Simulation summary

| crystal | space group | system | functional | V/N [Å3/atom] | experimental value |
|---|---|---|---|---|---|
| Ga2InN2Sb | P3m1 | - | r2SCAN+rVV10 | 18.2 | - |
| NbZrCN | No. 123 | - | PET-OMat-S (machine-learned potential) | 11.8 | - |
| Zr2NiZnAl2 intermetallic | No. 12 | -1% biaxial strain in the (001) plane | PET-OMAD-S (machine-learned potential) | 16.3 | - |
| 3R graphite (C) | - | started as R-3m (form 2) | r2SCAN+rVV10 | 8.7 | volume = 8.74 Å³/atom (diffraction) |
| HfZrS3Se | No. 156 | +1.2% biaxial strain in the (0001) plane | PBE+D3(BJ) | 22.7 | - |
| scandium gallium nitride Sc3GaN4 | No. 221 | - | PBEsol | 10.9 | - |
| Ga2Al2AsSb3 | No. 160 | - | PET-OMat-S (machine-learned potential) | 28.4 | - |
| perovskite YScO3 | - | +3% biaxial strain in the (001) plane | PBE | 13.0 | - |
| wurtzite LiCl | - | - | PBE | 21.1 | LiCl (Fm-3m): volume = 17.00 Å³/atom (diffraction) |
| PtAg3 intermetallic | No. 221 | - | vdW-DF2 | 19.4 | - |
| Ti2PN | No. 123 | at 3 GPa | MACE-MPA-0 (machine-learned potential) | 12.2 | - |
| rock-salt YSb | Fm-3m | at 3 GPa | PBEsol | 27.4 | YSb (Fm-3m) at ambient pressure: volume = 29.28 Å³/atom (diffraction) |
| Zr2Nb3C2N3 | No. 160 | at 3 GPa | r2SCAN | 11.4 | - |
| h-BN | No. 194 | at 3 GPa | rev-vdW-DF2 | 8.4 | BN (P63/mmc) at ambient pressure: volume = 9.04 Å³/atom (diffraction) |
| platinum nickel silicide PtNi3Si4 | No. 6 | - | PBE | 13.1 | - |
| AuInSTe | No. 160 | - | PET-OMAD-S (machine-learned potential) | 27.5 | - |